{"formula": "CoTa2O6", "sg": "P42/mnm", "case": "spins ferromagnetic", "xc": "r2SCAN", "remark": "doubtful", "theoretical band gap [eV]": 1.58, "experiment": "CoTa2O6 (P42/mnm): optical gap = 3.22 eV (taking the gap as direct, at an unstated temperature, by diffuse reflectance, on a powder)"}
{"formula": "Ca₂OsH₆", "sg": "Fm3̄m, no. 225", "xc": "MACE-MPA-0 (machine-learned potential)", "remark": "without LO-TO splitting", "top optical phonon [cm⁻¹]": 1913}
{"formula": "NbP", "sg": "I41md", "xc": "optB88-vdW", "shear modulus (Hill average) [GPa]": 104.4, "Young's modulus (Hill average) [GPa]": 263.2, "elastic constant C11 [GPa]": 324.8, "elastic constant C12 [GPa]": 136.5, "elastic constant C13 [GPa]": 120.0, "elastic constant C33 [GPa]": 260.3, "experiment": "C11 = 350 GPa (tetragonal non-centrosymmetric, single crystal, 77 K, ultrasound pulse-echo), C33 = 280 GPa (tetragonal, 1.8 K, ultrasound pulse-echo with density)"}
{"formula": "Sb₂S₃", "case": "freestanding sheet, +2% biaxial strain in its plane", "xc": "PBE", "ionization potential [eV]": 6.12}
{"formula": "YPbPI2", "sg": "P-6m2", "case": "at 6 GPa", "xc": "LDA", "volume [Å³ per atom]": 32.6}
{"formula": "MgAl₂O₄ spinel", "case": "-1.5% biaxial strain in the (001) plane, other dimensions held", "xc": "HSE06@PBE", "theoretical band gap [eV]": 7.38}
{"formula": "GeSi11", "sg": "Cm", "case": "+1.2% biaxial strain in the (001) plane", "xc": "PBEsol", "mean electron mass [electron masses]": 0.27}
{"formula": "GeSi₃O₈", "sg": "Fmm2, no. 42", "xc": "PBE+D3(BJ)", "remark": "doubtful: it includes the strain energy of another functional's geometry", "energy of formation [eV per atom]": -2.35}
{"formula": "ZrTiSi2", "sg": "Pmn21", "case": "+1% biaxial strain in the (001) plane", "xc": "TPSS", "density of states within about 0.2 eV of the Fermi level [states/eV per atom]": 0.290}
{"formula": "In₄Al₃GaO₁₂", "sg": "R3, no. 146", "xc": "PBEsol", "theoretical band gap [eV]": 2.07}
{"formula": "α-cristobalite GeO₂", "sg": "P4₁2₁2, no. 92", "xc": "LDA", "remark": "without LO-TO splitting", "top optical phonon [cm⁻¹]": 920, "experiment": "GeO2 (rutile-type, P42/mnm): highest zone-centre phonon = 873 cm⁻¹ (300 K, micro-Raman spectroscopy)"}
{"formula": "Hf₅S₆Se₄", "sg": "P3m1, no. 156", "xc": "PBE+D3(BJ)", "remark": "doubtful: the gap is so narrow that the bands may be crossed or inverted", "theoretical band gap [eV]": 0.11, "experiment": "HfS1.2Se0.8 (alloy, CdI2-type layered hexagonal, P-3m1): band gap = 1.66 eV (300 K, optical absorption)"}
{"formula": "Fe₂PtNi", "sg": "P2/m, no. 10", "case": "+1.5% biaxial strain in the (001) plane", "xc": "PBE", "longest distance from Fe to its first shell of neighbours [Å]": 2.703, "strain normal to the (001) plane [%]": -0.914}
{"formula": "ScCuS₂", "sg": "P3m1, no. 156", "xc": "PBE", "static permittivity": 20.9}
{"formula": "γ-Nb₄N₃", "sg": "I4/mmm, no. 139", "case": "at 4 GPa", "xc": "r2SCAN", "volume [Å³ per atom]": 11.7}
{"formula": "ReCl₆", "sg": "R3̄, no. 148", "case": "at 6 GPa", "xc": "r2SCAN", "net moment [μB per atom]": 0.14}